Calculated properties

formula & symmetry & method & result & experiment \\
\hline
rhombohedral Ba$_{2}$PtGa & R3m & r²SCAN+rVV10 & Pt local moment 0.06 Bohr magnetons; Ga local moment 0.03 Bohr magnetons & - \\
tetragonal NiIrO$_{4}$ & I4$_{1}$md & r2SCAN & Ni local moment 1.07 Bohr magnetons; Ir local moment -0.07 Bohr magnetons & - \\
bilayer Ruddlesden–Popper La$_{3}$Ni$_{2}$O$_{7}$ & Cmcm & r²SCAN+U & Ni local moment 1.43 Bohr magnetons & ordered moment = 0.66 μB (powder, for Ni, 4 K, muon spin rotation) \\